First-principles data

Within DFT (PBEsol), Ag$_2$Ga$_2$STe$_3$ (C2) (under 3 GPa) is found to have a volume per atom of 25.6 Å³/atom.
Within DFT (PBEsol), CaTeF$_6$ (C2/m) is found to have a volume per atom of 20.0 Å³/atom.
MoCo$_8$ (I4/mmm) was studied in PET-OMat-S (machine-learned potential) (remark: without LO-TO splitting), where its highest phonon wavenumber at q = 0 (without LO–TO splitting) equals 259 cm-1.
CoBiS (Pmn2$_1$) ((010) biaxial strain, ε = +1.5%) was studied in DFT (PBEsol) (remark: without LO-TO splitting), where its highest phonon wavenumber at q = 0 (without LO–TO splitting) equals 328 cm-1.
SrAuGa3 (I4mm) was studied in hybrid DFT (HSE06), where its D(E) averaged from about 0.2 eV below to about 0.2 eV above E$_F$ equals 0.312 states/eV per atom.
Within rVV10, CdGeI4 (P2/m) is found to have a frequency of the highest optical mode at Γ in the computed cell of 153.1 cm-1 and a GeI$_2$–CdI$_2$ mixing energy (R-3m endmembers as reference) of 3.857 meV atom⁻¹.
MgZn2CdSTe3 (Pm) was studied in PET-MAD-S 1.6+D3(BJ) (machine-learned potential), where its polycrystalline shear wave velocity equals 1.901 km/s and its Debye temperature from elastic constants equals 208.4 K.
Within PET-OMat-S (machine-learned potential), Mg$_3$Au$_2$Cu (Cmmm) is found to have a lowest zone-centre optic mode frequency (negative when imaginary) of 40.83 cm-1.
NaK2TlBr4 (Cmmm) was studied in AM05, where its harmonic mean of the directional hole effective masses equals 2.055 m_0.
CaGa$_2$Te$_4$ (Cccm) was studied in DFT (r2SCAN), where its formation enthalpy equals -0.82 eV per atom.
Within DFT (PBEsol), In$_5$PAs$_3$Sb (Imm2) is found to have a formation enthalpy of -0.15 eV per atom.
Within hybrid DFT (HSE06), ordered Ba0.5Sr0.5Rh2GeAs (Amm2, no. 38) is found to have a D(E) averaged from about 0.4 eV below to about 0.4 eV above E$_F$ of 0.290 states/eV per atom, a Voigt–Reuss–Hill shear modulus of 44.68 GPa, an aggregate Young's modulus Y (VRH) of 112.0 GPa, a frequency of the highest optical mode at Γ in the computed cell of 267.2 cm-1, an isotropic Poisson ratio (VRH) of 0.253 and a polycrystalline longitudinal sound velocity of 4.227 km/s.
Within r2SCAN+D4, Ga2SSe2 (I41md) is found to have a m$_e$* of 0.24 m_0.
CGeSi$_4$ (P3m1) was studied in PET-OMAD-S (machine-learned potential) (remark: without LO-TO splitting), where its highest phonon wavenumber at q = 0 (without LO–TO splitting) equals 734 cm-1.
CaInAlS$_4$ (Cmcm) was studied in PET-MAD-S 1.6 (machine-learned potential), where its K$_0$ equals 55 GPa.
Within r2SCAN+SOC, Pb$_3$Hg$_2$ZnS$_6$ (P3m1) (remark: doubtful) is found to have a m$_e$* of 0.20 m_0.
Pb$_2$Zn$_3$S$_2$Te$_3$ (R3m) was studied in DFT (PBEsol), where its harmonic mean of the directional hole effective masses equals 0.317 m_0.
MoN$_2$F$_4$ (P-1) was studied in optB88-vdW, where its volume per atom equals 15.8 Å³/atom.
Within SevenNet-0 (machine-learned potential), Ag$_2$ZnBr$_4$ (I-4) is found to have a volume per atom of 31.6 Å³/atom.
Within r2SCAN+D3(BJ), Mg$_5$C (R-3m) is found to have a volume per atom of 19.5 Å³/atom.
Within B3PW91, Pb3Sn3S4Se2 (P3m1) (+1% uniaxial strain along [0001]) is found to have a calculated lowest direct bandgap of 0.926 eV.
MgCd2S3 (P3m1) (-1% biaxial strain in the (0001) plane) was studied in DFT (PBEsol), where its calculated lowest direct bandgap equals 1.423 eV.
Cs2ZrBr5I (I4mm) (-1.6% biaxial strain in the (100) plane) was studied in DFT (r2SCAN) (remark: without LO-TO splitting), where its highest phonon wavenumber at q = 0 (without LO–TO splitting) equals 226 cm-1.
Within DFT (PBEsol), PbTi2O5 (C2) (remark: without LO-TO splitting) is found to have a highest phonon wavenumber at q = 0 (without LO–TO splitting) of 801 cm-1.
Within r2SCAN+SOC, Au$_2$ZnGeTe$_4$ (I-4) is found to have a formation enthalpy of -0.15 eV per atom.
Within r2SCANh, SnSi$_5$ (I-4m2) ([110] axis strained by +3.6%, remaining dimensions unchanged) is found to have a calculated lowest direct bandgap of 0.853 eV.
Si$_4$GeC$_3$ (P-43m) ((001) biaxial strain, ε = -0.8%) was studied in DFT (r2SCAN), where its volume per atom equals 12.5 Å³/atom.
Within DFT (PBEsol), CsRbK$_2$I$_4$ (P2/m) is found to have a calculated lowest direct bandgap of 3.800 eV.
When unstrained BaO2 (I4/mmm) is measured, the volume is 16.33 Å³/atom (diffraction). tetragonal BaO$_2$ ((110) biaxial strain, ε = -3%) was studied in DFT (r2SCAN), where its volume per atom equals 15.9 Å³/atom.
In$_4$Al$_2$PBi$_5$ (P3m1) was studied in rVV10, where its volume per atom equals 35.7 Å³/atom.
Sc2HfSnC (P4/mmm) was studied in PET-OMAD-S (machine-learned potential), where its volume per atom equals 17.9 Å³/atom.
Within hybrid DFT (HSE06), ZnCd$_2$C$_3$N$_6$ (C2/m) (under 16 GPa) is found to have a calculated energy band gap of 3.40 eV.